Computed values

GLLB-SC gives a two-dimensional (2D) nanosheet of gallium(II) telluride (GaTe) in R3m, no. 160 (1 monolayer) a calculated Eg of 2.36 eV. Measurements on GaTe (C2/m) find a band gap of 1.67 eV (nanostructure, 4 layers, room-temperature photoluminescence peak). AM05 predicts that wurtzite MgO in P63mc has a calculated Eg of 3.45 eV. In the lab, MgO (Fm-3m) shows a band gap of 7.8 eV. PBEsol predicts that LiBaGaP₂(1 0 0) in I4̄m2, no. 119 (6.0 Å thick) has a calculated Eg of 0.00 eV. PBE+D3(BJ) predicts that a two-dimensional (2D) nanosheet of Al₅GaSe₆ has a calculated Eg of 1.98 eV. PBE+D3(BJ) predicts that a two-dimensional (2D) nanosheet of Cu₂WS₂Se₂ in Cmm2, no. 35 (1 monolayer) has a calculated Eg of 1.41 eV. LDA predicts that xenotime yttrium orthophosphate in I4₁/amd, no. 141 has a calculated Eg of 5.78 eV. In the lab, it shows a band gap of 8.1 eV. PBE gives SnGeSi₄(0 1 0) in Imm2, no. 44 (6.1-Å-thick slab passivated with hydrogen) a calculated Eg of 1.09 eV. HSEsol gives Cd₃Hg₃S₃TeSe₂ in P31m, no. 157 a calculated Eg of 0.49 eV. revTPSS predicts that vacancy-ordered double perovskite Cs2SnCl6 in Fm-3m has a calculated Eg of 3.00 eV. In the lab, it shows a band gap of 3.9 eV (vacancy-ordered double perovskite). PBE+D3(BJ) gives GaAl₂As₃ in I4̄m2, no. 119 a calculated Eg of 1.42 eV. LDA predicts that the (110) surface of zinc-blende InP in F-43m (8.2 Å film) has a calculated Eg of 1.18 eV. In experiments on bulk InP (zinc blende, F-43m), the band gap is 1.34 eV (300 K). PBEsol predicts that the (0 0 1) facet of zirconium titanate (ZrTiO₄) in C2/m, no. 12 (13.0 Å thick) has a calculated Eg of 3.08 eV. As measured, bulk ZrTiO4 (alloy, Pbcn) has a band gap of 3.65 eV (diffuse reflectance at room temperature). LDA gives CoNiCu₂ in Pmm2, no. 25 a calculated Eg of 0.00 eV. HSE06@PBE predicts that Al₇Ga₂P₃As₆ in Cm, no. 8 has a calculated Eg of 2.07 eV. r²SCAN+rVV10 predicts that SnPbTe₂ in P4/mmm, no. 123 (remark: doubtful: the gap is so narrow that the bands may be crossed or inverted) has a calculated Eg of 0.13 eV. LDA predicts that a two-dimensional (2D) nanosheet of TiSnS₄ in P2/m, no. 10 (3-layer stack) has a calculated Eg of 0.00 eV. PBE+D4 predicts that Ga₄AlAs₅(1 0 0) in I4̄, no. 82 (4.5 Å thick) has a calculated Eg of 0.00 eV. In the lab, Al0.2Ga0.8As (alloy, F-43m) shows a band gap of 1.7 eV (film, host layers of quantum well solar cell). TPSS gives HfTiO4 in Pmn21 a calculated Eg of 3.56 eV. In the lab, HfTiO4 (orthorhombic, Pbcn) shows an optical gap of 3.42 eV (nanostructure, nanocrystalline sputtered film, allowed indirect transition, optical transmission). HSE06@PBE predicts that InGaAlAs₃ in Imm2, no. 44 has a calculated Eg of 1.21 eV. rev-vdW-DF2 gives chalcopyrite zinc tin phosphide(1 1 0) (4.0 Å thick) a calculated Eg of 1.11 eV. In experiments on bulk ZnSnP2 (I-42d), the band gap is 1.66 eV (298 K, direct). rev-vdW-DF2 predicts that a (112̄0) surface slab of HfWC (thickness ~8 Å, Nb replacing the outermost Hf atoms) has a calculated Eg of 0.00 eV. r²SCAN+D3(BJ)-ATM gives Al₆As₅P in P31m, no. 157 a calculated Eg of 2.14 eV. optB88-vdW predicts that Pt₅S₂Se₈ in C2/m, no. 12 has a calculated Eg of 0.00 eV. PBE predicts that rock-salt tin antimonide(1 1 0) (17.2 Å thick) has a calculated Eg of 0.00 eV. Measurements on bulk SnSb (alloy, R-3m) find a band gap of 0 eV (metallic, no gap). PBE gives the (11-20) surface of CrMoCN in P3m1 (4.2 Å film) (remark: doubtful) a calculated Eg of 0.00 eV. HSE06+D3(BJ)-ATM gives phenacite-type germanium(IV) nitride a calculated Eg of 3.71 eV. HSE06 predicts that a two-dimensional (2D) nanosheet of rhombohedral antimony triiodide in R3̄, no. 148 (2-layer stack) has a calculated Eg of 2.68 eV. Experimentally, bulk SbI3 (R-3) has a band gap of 2.1 eV (single crystal, 295 K, optical absorption). PBE gives Hg₄ZnTe₅(1 0 0) in Imm2, no. 44 (4.5 Å thick) a calculated Eg of 1.50 eV. r²SCAN gives a (010) surface slab of PtNiGeSi (thickness ~12 Å, Pd replacing the outermost Pt atoms) a calculated Eg of 0.00 eV. GLLB-SC gives zinc-blende gallium(III) phosphide(1 1 0) (7.8 Å thick) a calculated Eg of 2.34 eV. In experiments on bulk GaP (cubic, F-43m), the band gap is 2.26 eV (300 K). PBE+D3(BJ) gives bismuth(III) telluride (Bi₂Te₃) in R3̄m, no. 166 a calculated Eg of 0.23 eV. In the lab, it shows a band gap of 0.13 eV (tetradymite-type, 300 K). PBEsol predicts that Al4In2WO12 in P1 has a calculated Eg of 2.88 eV.